1. B2 ScAg (space group Pm-3m): GGA-PBEsol volume 19.4 Å³ per atom [experiment: volume 19.86 Å³/atom (diffraction)]
2. monoclinic Be2HgZnS4 (space group Cm), (010) face, thickness t = 5.5 Å: HSE mean distance to the nearest neighbour 2.129 Å, distance between the film's outermost nuclei 4.333 Å, shortest distance between two atoms 2.022 Å
3. cubic iron disilicide (space group Fm-3m), (110) face, thickness t = 9.4 Å: GGA-PBEsol density of states within about 0.2 eV of the Fermi level 0.740 states/eV per atom
4. monoclinic SnGe2Te6 (space group C2/c), (110) face, thickness t = 8.7 Å: r²SCAN work function 5.31 eV
5. monoclinic Ga8SiGe3O4 (space group C2): r²SCAN volume 16.9 Å³ per atom
6. tetragonal Hf5Si4 (space group P4_12_12), Sn on the Si site (site 1 of 2), on 1 of 16 sublattice sites: HISS density of states within about 0.4 eV of the Fermi level 0.395 states/eV per atom
7. Ni2SnAs (space group Pmmn), Cd substituting for Sn, 1 in 8: r²SCAN substitution energy 0.42 eV
8. monoclinic PdAu3Al (space group C2/m), (001) face, thickness t = 18.4 Å: HSE (remark: doubtful: it includes the strain energy of another functional's geometry) surface energy 1.14 J/m²
9. tetragonal ordered CuGa0.5Al1.5 (space group P-4m2), neutral Al monovacancy (site 3 of 3), 48 atoms per supercell: LDA density of states within about 0.4 eV of the Fermi level 0.334 states/eV per atom
10. orthorhombic TaPdTe5 (space group Cmcm), sheet, 1 ML: LDA work function 5.05 eV
11. tetragonal Ag2CdSnS4 (space group I-42m), Bi on the S site, on 1 of 16 sublattice sites: r²SCAN lattice constant a 5.774 Å, lattice constant c 12.02 Å, mean distance from the doped site to its 4 nearest neighbours 2.843 Å, change in volume per atom 1.841 %
12. Cs4CrTe4 (space group I-42m), (110) surface, 21.2 Å film: GGA-PBEsol surface energy 0.21 J/m²